First-principles data

D019 Fe3Ga by DFT-r2SCAN → magnetization M 1.8 Bohr magnetons per atom
monoclinic AgInSn (P2/m, no. 10), neutral vacant Sn site, 24-atom cell, from the pure elements by DFT-PBEsol → E_form 0.7 eV
orthorhombic YRhZn2Cd2 (Imm2, no. 44) by PET-OMat-S (machine-learned potential) (remark: doubtful: the cell and its end members may not have kept one structure) → formation energy referenced to the F-43m phases of YRhZn4 and YRhCd4 39.18 meV/atom
delafossite YCuO2 (R-3m), W substituting for Cu, 1 in 13 by DD-RSH-CAM → calculated energy separation between the highest filled and lowest empty states 2.541 eV, M_tot per cell 1 μB, highest spin moment of any atom 0.703 μB
tetragonal CaLa2Se4 (I-42d, no. 122) by DFT-PBEsol → calculated largest E_g near the Fermi energy 1.632 eV, calculated energy separation between the highest filled and lowest empty states 1.632 eV
pseudobrookite-type Al2TiO5, Ir incorporated on the Al sublattice, 1 in 12 by MACE-MPA-0 (machine-learned potential) → energy of substitution 7.3 eV
KLaTi2O6 (P4/mmm), N substituting for O (site 3 of 3), 16.7% N by SCAN (remark: doubtful: the cell isn't fully relaxed) → M_tot per cell 1 μB, highest spin moment of any atom 0.629 μB
tetragonal MgHfN2 (I4_1/amd, no. 141), Au incorporated on the Mg sublattice, 1 in 8 by DFT-HSE06 (remark: doubtful: it includes the strain energy of another functional's geometry) → energy of substitution 5.7 eV
monoclinic NiPt (P2/m, no. 10) by BEEF-vdW → magnetization M 0.5 Bohr magnetons per atom [experiment: Ni0.5Pt0.5 (alloy, Fm-3m): saturation moment per atom = 0.22 μB (average moment per atom)]
cubic Ti3Sb(111) slab (Pm-3m, no. 221), 7.1 Å film by DFT (LDA) → work function φ 4.3 eV
zircon LuVO4, Ni incorporated on the vanadium sublattice, 1 in 6 by DFT-HSE06 → calculated energy separation between the highest filled and lowest empty states 0.000 eV, M_tot per cell 3 μB, highest spin moment of any atom 1.700 μB
cubic Ba2ScTiO6 (Fm-3m, no. 225) by DFT-r2SCAN → electronic DOS in a window of about ±0.4 eV centered on the Fermi energy 0.522 states/eV per atom, spin polarization around the Fermi energy -56.64 %, isotropic shear modulus μ (Hill approximation) 85.14 GPa, aggregate Young's modulus Y (VRH) 215.1 GPa, C11 271.1 GPa, C12 91.68 GPa
rhombohedral BaPdNiZn(11-20) slab (R3m, no. 160), 8.6 Å film by DFT-HSE06 → electronic DOS in a window of about ±0.2 eV centered on the Fermi energy 0.393 states/eV per atom
cubic ZrNbRu2(110) slab (Fm-3m, no. 225), 4.5 Å film by DFT-r2SCAN → electronic DOS in a window of about ±0.2 eV centered on the Fermi energy 0.812 states/eV per atom
Ba2CoSi2O7 (C2/c), neutral H interstitial, 24-atom cell, from the pure elements by DFT-PBEsol → E_form 1.1 eV
rhombohedral V6Cr7 (R-3m, no. 166), Zr incorporated on the vanadium sublattice (15-fold site), 1 in 24 by optB88-vdW → electronic DOS in a window of about ±0.4 eV centered on the Fermi energy 1.145 states/eV per atom